DFT results

r²SCAN gives SrGdPt2As2 (space group P-3m1) a formation enthalpy of -1.27 eV/atom.
r²SCAN predicts that NaB₂CO₅ (space group P1) has a clamped-ion permittivity ε∞ computed with the r2SCAN functional of 2.00.
GGA-PBE predicts that Re3S2I3Br2 (space group P-1) has a net spin moment of 0.00 μ_B/atom.
In the lab, AlMnNi2 (alloy, Pm-3m) shows a formation enthalpy of -128 kJ/mol (high-temperature direct reaction calorimetry). r²SCAN gives L21 AlMnNi₂ a formation enthalpy of -0.48 eV/atom.
r2SCAN+rVV10 gives AsCl₇ (space group R3m) a volume of 46.2 Å3/atom.
GGA-PBE predicts that InTi₃O (space group Pm3̄m) has a volume of 14.9 Å3/atom.
r²SCAN gives TlMoF4 (space group Immm) a calculated density of 6.21 g/cm^3 and an atomization energy per atom of 4.30 eV/atom.
Experimentally, Zn (P63/mmc) has a volume of 15.21 Å³/atom (diffraction). r²SCAN predicts that hcp zinc has a volume of 14.3 Å3/atom.
r2SCAN+rVV10 predicts that Cs2PbTeO6 (space group Fm-3m) has a volume of 15.3 Å3/atom.
r2SCAN+rVV10 gives ScTl₃Br₆ (space group R3̄) a calculated density of 5.52 g/cm^3, a decomposition energy (negative if stable) of 43 meV/atom and an atomization energy per atom of 3.35 eV/atom.
r²SCAN gives Li₈Sb₂O₉ (space group P1̄) (ISPIN = 1) a volume of 9.6 Å3/atom.
r2SCAN+rVV10 gives cesium nickel bromide (space group Pm3̄m) a calculated Eg of 1.16 eV.
r²SCAN predicts that ScCoB4 (space group Cmmm) has a B0 of 235 GPa.
r2SCAN+rVV10 predicts that CsRa2SbBr2 (space group P-3m1) has a net spin moment of 0.00 μ_B/atom.
r²SCAN gives Ta₃CP (space group Cmcm) a decomposition energy (negative if stable) of 74 meV/atom and a Fermi-level density of states of 0.48 per eV per atom.
r²SCAN gives ZnThWO6 (space group P-1) a net spin moment of 0.00 μ_B/atom.